compound & symmetry & functional & atomic volume [Å3/atom] & measured \\
\hline
Ta2SrTl2O7 & I4/mmm, No. 139 & r2SCAN & 15.2 & - \\
Rb3FeO4 & Fmm2 & r2SCAN+U & 19.6 & - \\
Cu2PbSiS4 & I-42m, No. 121 & r2SCAN & 20.1 & - \\
alpha-VNaO3 & - & r2SCAN & 13.8 & VNaO3 (Cc): volume 13.74 Å³/atom (diffraction) \\
AlNaGe2O6 & R3, No. 146 & r2SCAN & 9.5 & - \\
CoBaLiGe & P2_1/m, No. 11 & PBE & 23.4 & - \\
Sn2Zr & Fddd, No. 70 & r2SCAN & 22.8 & - \\
perovskite HfCaS3 & - & r2SCAN+rVV10 & 21.6 & - \\